{"compound": "Ca4CI4", "space_group": "I4/mmm, No. 139", "method": "PBE+D3(BJ)", "remark": "doubtful: the gap is so narrow that the bands may be crossed or inverted", "calculated direct gap Eg,dir [eV]": 0.134}
{"compound": "C14 Cr2Ti", "method": "PET-OMat-S (machine-learned potential)", "volume per atom [A^3/atom]": 13, "observed": "volume = 14.05 Å³/atom (diffraction)"}
{"compound": "SnGe2O6", "space_group": "C222, No. 21", "method": "PBEsol", "volume per atom [A^3/atom]": 18}
{"compound": "rhombohedral SbI3", "system": "+3% biaxial strain in the (0001) plane, other dimensions held", "method": "PBE+D3", "calculated direct gap Eg,dir [eV]": 1.970, "observed": "unstrained SbI3 (R-3): band gap = 2.3 eV"}